DFT results

At the PBE+D3 level, the (001) face of rock-salt RbCl (thickness t = 13.1 Å) (remark: doubtful: it includes the strain energy of another functional's geometry) shows a surface energy γ of 0.20 J m-2. At the GGA-PBEsol level, a neutral O interstitial in wurtzite MgO (space group P63mc) (48-atom cell, O-rich) shows an E_form of 1.23 eV. At the PW91 level, a neutral P vacancy in InBPSb (space group R3m) (28-atom cell, from the pure elements) (remark: doubtful: it includes the strain energy of another functional's geometry) shows an E_form of 1.39 eV. At the HSE06@PBE level, GaLiS2 (space group I-42d, #122) shows a calculated band gap of 4.03 eV. When GaLiS2 (Pna21) is measured, the band gap is 3.93 eV (300 K, optical absorption). According to optB88-vdW, a freestanding sheet of NbSe2 (space group P63/mmc, #194) (layer count 2) has a cleavage energy Ecl of 0.44 J m-2. At the r2SCAN+rVV10 level, a freestanding sheet of BN (space group P-6m2, #187) (layer count 4) (remark: doubtful) shows an ionisation energy of 6.11 eV. At the rev-vdW-DF2 level, Sn2ZrHfS8 (space group Pm, #6) (remark: doubtful: it includes the strain energy of another functional's geometry) shows a formation energy of -1.05 eV/atom. At the GGA-PBEsol level, a neutral vacant silver site (Va_Ag) in In2AgCuS4 (space group P-4m2, #115) (calculated in a cell of 32 atoms) shows an average outward displacement of the defect's nearest neighbors of -0.161 Å and a max. displacement of host atoms of 0.166 Å. At the r²SCAN level, the (10-10) face of 211 MAX phase AlNb2C (thickness t = 8.0 Å) shows a surface energy γ of 2.93 J m-2. According to PBE+D3, the (11-20) face of Pb3C2Ge (space group P3m1, #156) (thickness t = 6.0 Å) has a calculated band gap of 0.22 eV. At the PBEsol+D3 level, a neutral vacant sulfur site (Va_S) in demicheleite-(Cl) (BiSCl) (supercell size: 24 atoms, reference: pure elements) (remark: doubtful: it includes the strain energy of another functional's geometry) shows an E_form of 1.88 eV. At the CHGNet 0.3.0+D3(BJ) (machine-learned potential) level, trigonal Te shows a volume of 33.6 Å^3/atom. Experimentally, it has a volume of 33.94 Å³/atom (diffraction).